{"compound": "NaSiH", "space_group": "P21/m, monoclinic", "method": "AM05", "volume per atom [Å³ per atom]": 16.8}
{"compound": "MgHgCdS3", "space_group": "Imm2", "method": "PET-OMAD-S (machine-learned potential)", "volume per atom [Å³ per atom]": 24.1}
{"compound": "SrRu2O6", "space_group": "P-31m", "system": "-0.8% biaxial strain in the (10-10) plane", "method": "PET-MAD-S 1.6 (machine-learned potential)", "volume per atom [Å³ per atom]": 13.5}
{"compound": "Cu3AsS4", "space_group": "P-43m", "system": "+1% biaxial strain in the (111) plane", "method": "GGA-PBEsol", "volume per atom [Å³ per atom]": 18.1, "measured": "unstrained Cu3AsS4 (Pmn21): volume 18.46 Å³/atom (diffraction)"}
{"compound": "Co5Al4Si", "space_group": "P4/mmm, tetragonal", "method": "AM05", "volume per atom [Å³ per atom]": 11.1}
{"compound": "HgSnBiAs", "space_group": "I212121, orthorhombic", "method": "HISS", "volume per atom [Å³ per atom]": 32.3}
{"compound": "high-pressure delta-V2O5", "system": "(010) biaxial strain, ε = +1.5%", "method": "PET-OMat-S (machine-learned potential)", "volume per atom [Å³ per atom]": 10.9, "measured": "unstrained V2O5 (Pmmn): volume 12.80 Å³/atom (292 K, diffraction)"}
{"compound": "NbVMo2Se8", "space_group": "Pmm2, orthorhombic", "method": "r²SCAN+D3(BJ)", "volume per atom [Å³ per atom]": 20.8}
{"compound": "BaFeAsO6", "space_group": "P312, trigonal", "method": "r2SCAN meta-GGA", "remark": "not the ground state", "volume per atom [Å³ per atom]": 13.5}
{"compound": "Ag5In", "space_group": "P-62m, hexagonal", "method": "AM05", "volume per atom [Å³ per atom]": 17.3}
{"compound": "Cu3PS4", "space_group": "P-43m, cubic", "method": "BLYP", "volume per atom [Å³ per atom]": 19.3, "measured": "Cu3PS4 (Pmn21): volume 17.52 Å³/atom (diffraction)"}
{"compound": "Re", "space_group": "Pm-3n, cubic", "method": "SevenNet-l3i5 (machine-learned potential)", "volume per atom [Å³ per atom]": 15.3, "measured": "Re (P63/mmc): volume 14.71 Å³/atom (diffraction)"}
{"compound": "MnIr2Ga", "space_group": "Fm-3m, cubic", "method": "PET-OMat-S (machine-learned potential)", "volume per atom [Å³ per atom]": 14.0}
{"compound": "ZnAl2Se4", "space_group": "P-42m, tetragonal", "method": "PET-OMat-S (machine-learned potential)", "volume per atom [Å³ per atom]": 24.6, "measured": "ZnAl2Se4 (I-4): volume 23.58 Å³/atom (diffraction)"}
{"compound": "PtS2", "space_group": "P63mc, hexagonal", "method": "DFT-LDA", "volume per atom [Å³ per atom]": 18.2, "measured": "PtS2 (P-3m1): volume 18.26 Å³/atom (diffraction)"}
{"compound": "Mg2HgZn2O5", "space_group": "R3m, rhombohedral", "system": "at a pressure of 6 GPa", "method": "optPBE-vdW", "volume per atom [Å³ per atom]": 12.7}